Formula	Symmetry	System	Functional	Remark	Result	experiment
USrO4	R-3m	-	DD-RSH-CAM	-	computed E_g^dir 5.063 eV	-
orthorhombic tridymite (SiO2)	C222_1, no. 20	[001]–[100] shear strain: +3.6%	N12	-	CBM effective mass 0.62 mₑ	SiO2 (amorphous): electron mass = 0.5 m_e (film, tunnelling effective mass, thermally grown thin oxide, Fowler-Nordheim tunnelling)
anatase TiO2	I41/amd	-0.5% uniaxial strain along [100]	revM06	-	computed E_g^dir 6.148 eV; median of the energy distribution of optical transitions 9.976 eV	unstrained TiO2 (anatase, I41/amd): smallest direct gap = 3.5 eV
Ni2Pt2RuSi5	P4mm, no. 99	-	PET-OMat-S (machine-learned potential)	-	single-crystal elastic constant C44 8.31 GPa; Poisson's ratio ν_H in the Hill approximation 0.466; polycrystalline longitudinal sound velocity 4.571 km/s; polycrystalline transverse sound velocity 1.157 km/s; θ_D from the mean sound velocity 167.6 K	-
Ir5Ag2	I4/mmm, no. 139	-	DFT-LDA	-	electronic density of states near the Fermi level (within about 0.2 eV) 0.819 states/eV per atom	-
LaPd	Cmcm	-	HSE	-	average volume per atom 25.8 Å3/atom	-
NiRb2BrCl2I	Amm2, no. 38	lattice fixed to that of Rb2PdBrCl2I	r²SCAN	-	computed E_g^dir 0.842 eV	-
rhombohedral TiBaO3	-	-	MS-B86bl	-	ΔH_f -3.05 eV/atom	TiBaO3 (P4mm): formation enthalpy = -1659.8 kJ/mol (298 K)
AlRbP	C2/m, no. 12	-	DFT-LDA	-	CBM effective mass 0.40 mₑ	-
MoMgO4	C2/c, no. 15	-	rVV10	-	CBM effective mass 2.46 mₑ	-
Fe5CoPd3Pt	Pmm2	-	MACE-MPA-0 (machine-learned potential)	-	ΔH_f -0.05 eV/atom	-
CdMg2GeO4	Cm, no. 8	-	r²SCAN	-	density 4.888 g/cm^3; mean nearest-neighbour distance 2.037 Å; unit-cell edge length a 4.354 Å; b lattice parameter 4.233 Å; lattice parameter c 10.97 Å; ∠(a, c) of the conventional cell 91.12 degrees	-
Rb3NbTe4	I-43m	-	r²SCAN	-	CBM effective mass 0.85 mₑ	-
C6H3Br3	C2/c	-	r²SCAN+D3(BJ)+SOC	-	hole effective mass m_h* harmonically averaged over directions 1.575 mₑ	-
PdNiSr2Se4	C2/m, no. 12	-	GGA-PBEsol	-	ΔH_f -1.07 eV/atom	-
TaW2HfC4	C2/m, no. 12	-	MACE-MPA-0 (machine-learned potential)	-	incompressibility 344 GPa	-
Au4V	C2/m, no. 12	[010]–[100] shear strain: +3.6%	r²SCAN	doubtful: the result may have an error that comes from the set-up or the analysis	maximum local spin moment 2.424 Bohr magnetons	unstrained Au4V (I4/m): ordered moment = 1 μB (for V, pulsed-field magnetization)
NiPt2La3Mg3	P-62m, no. 189	-	PET-OMat-S (machine-learned potential)	without LO-TO splitting	highest phonon wavenumber at q = 0 (without LO–TO splitting) 249 1/cm	-
C6H6AlIO2	P-1	at 2 GPa	HSE06+D3	-	unit-cell edge length a 5.104 Å; b lattice parameter 7.574 Å; lattice parameter c 9.521 Å; density 2.495 g/cm^3; mean nearest-neighbour distance 1.200 Å; shortest Al–neighbor distance in the first coordination shell 1.703 Å	-
Al3Ni4W	I4/mmm, no. 139	-	HSE	-	computed E_gap 0.00 eV	-
Mo5Ta2Ti	I4/mmm, no. 139	-	PET-MAD-S 1.6 (machine-learned potential)	-	VRH shear modulus G 69.16 GPa; Hill-averaged Young's modulus 183.6 GPa; single-crystal elastic constant C11 301.7 GPa; single-crystal elastic constant C12 115.7 GPa; single-crystal elastic constant C13 114.7 GPa; single-crystal elastic constant C33 299.6 GPa	-
LaSO	Cmce, no. 64	[100]–[001] shear strain: +1.2%	GW (G0W0 from r²SCAN)	-	computed E_g^dir 3.854 eV	-
TaBiSr2O6	Fm-3m, no. 225	-	SCAN	-	hole effective mass m_h* harmonically averaged over directions 0.335 mₑ	-
Mo2Zr3HfSi4	Amm2, no. 38	(001) plane strained biaxially by +2%, remaining dimensions unchanged	r²SCAN	-	electronic density of states near the Fermi level (within about 0.2 eV) 0.350 states/eV per atom; ΔE vs. the undeformed cell 16.43 meV per atom; average in-plane stress (tensile positive) 7.372 GPa	-